Computed values

formula	space group	theory	remark	formation energy [eV/atom]	experimental value
SrLaAg2As2	P-3m1	PET-MAD-S 1.6 (machine-learned potential)	-	-0.93	-
Ga2B4As3N3	P3m1	WC	doubtful: it includes the strain energy of another functional's geometry	-0.33	-
BaAl2Te4	Cccm	r²SCAN	-	-1.09	-
HfZr2TaN4	P2/m	rMS-RPBEl	doubtful: it includes the strain energy of another functional's geometry	-1.40	-
ordered ZnSe0.25Te0.75	Cmmm	PET-OMat-S (machine-learned potential)	-	-0.22	-
CaZrO3	R-3	MACE-MPA-0 (machine-learned potential)	-	-3.41	CaZrO3 (Pnma): formation enthalpy = -1776 kJ/mol, or -3.682 eV/atom (powder, 298.15 K, hydrofluoric acid solution calorimetry)
Hf3Ga5	Pmmm	vdW-DF3-opt1	-	-0.47	-
NbV2CN2	Amm2	LDA	doubtful: it includes the strain energy of another functional's geometry	-1.23	-
Au2CdGeTe4	I-4	HSE06	-	-0.20	-
MgCdO2	Pmmn	PBEsol	-	-1.89	-
magnesium gallium selenide	P-42m	AM05	-	-0.75	-
ordered Ta0.5Nb0.5W2	Cmm2	r²SCAN	-	-0.03	-